MACE-MPA-0+D3(BJ) (machine-learned potential) gives As2Te2S [R3m] a lowest optical phonon frequency at Γ (imaginary shown as negative) of 12.57 cm^-1.
r2SCAN predicts that Ga3PAsSb [Imm2] (remark: doubtful: the result may have an error that comes from the set-up or the analysis) has a lowest optical phonon frequency at Γ (imaginary shown as negative) of 19.64 cm^-1.
LDA predicts that BaSrTiSnO6 [Pmm2] has a lowest optical phonon frequency at Γ (imaginary shown as negative) of 71.39 cm^-1.
PET-MAD-S 1.6 (machine-learned potential) predicts that ZrTiGe2 [Amm2] has a lowest optical phonon frequency at Γ (imaginary shown as negative) of 60.43 cm^-1.
PET-MAD-S 1.6 (machine-learned potential) gives Hf3Nb3CN5 [P2/m] a lowest optical phonon frequency at Γ (imaginary shown as negative) of -91.48 cm^-1.
PBE predicts that L12 Ni3Ge (on the lattice of Ni3Si) has a lowest optical phonon frequency at Γ (imaginary shown as negative) of 185.5 cm^-1.
PET-OMAD-S (machine-learned potential) predicts that ScZnAlO4 [R3m] (-1% biaxial strain in the (0001) plane) has a lowest optical phonon frequency at Γ (imaginary shown as negative) of 102.8 cm^-1.
SevenNet-0 (machine-learned potential) gives a two-dimensional structure of ZrNCl (zirconium nitride chloride) (-1.5% uniaxial strain in its plane, at right angles to a shortest lattice vector) a lowest optical phonon frequency at Γ (imaginary shown as negative) of 98.51 cm^-1.
PET-OMAD-S (machine-learned potential) gives LiC6 [P6/mmm] (-3% biaxial strain in the (0001) plane) a lowest optical phonon frequency at Γ (imaginary shown as negative) of 229.0 cm^-1.
LDA gives alpha-cristobalite GeO2 [P41212] (+2.4% biaxial strain in the (001) plane, other dimensions held) a lowest optical phonon frequency at Γ (imaginary shown as negative) of 64.09 cm^-1.
PBE gives NiZnSe2 [R-3m] (-0.8% biaxial strain in the (0001) plane) a lowest optical phonon frequency at Γ (imaginary shown as negative) of 68.48 cm^-1.
PBEsol predicts that a two-dimensional structure of ordered In0.5Ga0.5Se (+1.5% biaxial strain in its plane) has a lowest optical phonon frequency at Γ (imaginary shown as negative) of 44.31 cm^-1.
PBE+D3(BJ) gives NbPI [P-6m2] a lowest optical phonon frequency at Γ (imaginary shown as negative) of 22.93 cm^-1.
r2SCAN gives SrAlGe [P-6m2] a lowest optical phonon frequency at Γ (imaginary shown as negative) of 65.32 cm^-1.
LDA gives a two-dimensional structure of SnCuO2 a lowest optical phonon frequency at Γ (imaginary shown as negative) of 164.1 cm^-1.
PET-MAD-S 1.6 (machine-learned potential) gives CsCl-type MgPd [Pm-3m] (+2% uniaxial strain along [001]) a lowest optical phonon frequency at Γ (imaginary shown as negative) of 237.5 cm^-1.
PBEsol predicts that MgCd5Te6 [P3m1] has a lowest optical phonon frequency at Γ (imaginary shown as negative) of 17.91 cm^-1.
PBEsol gives Li4AuCuSb2 [R3m] a lowest optical phonon frequency at Γ (imaginary shown as negative) of 41.07 cm^-1.
Stillinger-Weber (force field) gives CdHgSSe [P3m1] a lowest optical phonon frequency at Γ (imaginary shown as negative) of 64.85 cm^-1.
PBE gives MgSiO3 [C2/m] (+1.5% uniaxial strain along [010]) a lowest optical phonon frequency at Γ (imaginary shown as negative) of 146.2 cm^-1.
SevenNet-0 (machine-learned potential) predicts that GeBiSbS4 [I-4m2] has a lowest optical phonon frequency at Γ (imaginary shown as negative) of -201.5 cm^-1.
PBE gives ordered CdS0.5Se0.5 [P3m1] (-4.5% biaxial strain in the (0001) plane, other dimensions held) a lowest optical phonon frequency at Γ (imaginary shown as negative) of 24.18 cm^-1.
PBE predicts that WO3 [Cmcm] (+3% shear strain between [001] and [100]) has a lowest optical phonon frequency at Γ (imaginary shown as negative) of 68.64 cm^-1.
PBEsol predicts that Li2TiO3 [Immm] (+3.38% shear strain between [001] and [100]) has a lowest optical phonon frequency at Γ (imaginary shown as negative) of -173.8 cm^-1, a relative permittivity εr (electronic contribution, averaged over directions) of 5.441 and a zero-frequency electronic refractive index (directional average) of 2.333.
SevenNet-0 (machine-learned potential) gives HfMo3N4 [P-3m1] a lowest optical phonon frequency at Γ (imaginary shown as negative) of 62.33 cm^-1.
LDA predicts that Cu2SBr2 [Pmmm] has a lowest optical phonon frequency at Γ (imaginary shown as negative) of 18.54 cm^-1.
PBE predicts that cubic strontium titanium oxide [Pm-3m] (+2% biaxial strain in the (111) plane, other dimensions held) has a lowest optical phonon frequency at Γ (imaginary shown as negative) of -209.1 cm^-1, a relative permittivity εr (electronic contribution, averaged over directions) of 6.458, a zero-frequency electronic refractive index (directional average) of 2.541 and a birefringence (ne − no) of -0.014. Experiment gives unstrained SrTiO3 (Pm-3m) an electronic permittivity of 6.1 (from refractive index squared) and a refractive index of 2.402 (at 600 nm, minimum deviation in a prism). Experiment gives unstrained SrTiO3 (phase not stated) a size of the birefringence of 0.001 (single crystal, 99% 18O-substituted, ferroelectric, approximate low-temperature maximum, zero field, rotating analyzer).
GFN1-xTB (tight binding) predicts that InAlPAs [R3m] (+1% biaxial strain in the (0001) plane) has a lowest optical phonon frequency at Γ (imaginary shown as negative) of 18.69 cm^-1.
PBEsol gives β-tin germanium a lowest optical phonon frequency at Γ (imaginary shown as negative) of 70.84 cm^-1.
PET-MAD-S 1.6 (machine-learned potential) gives ordered In0.5Ga0.5N [P3m1] (at 4 GPa) a lowest optical phonon frequency at Γ (imaginary shown as negative) of 109.5 cm^-1.
Tersoff (force field) gives wurtzite Si0.5Ge0.5 (+1.2% uniaxial strain along [11-20]) a lowest optical phonon frequency at Γ (imaginary shown as negative) of 124.5 cm^-1.
MACE-MPA-0 (machine-learned potential) predicts that CdPbSeTe [R3m] has a lowest optical phonon frequency at Γ (imaginary shown as negative) of 46.58 cm^-1.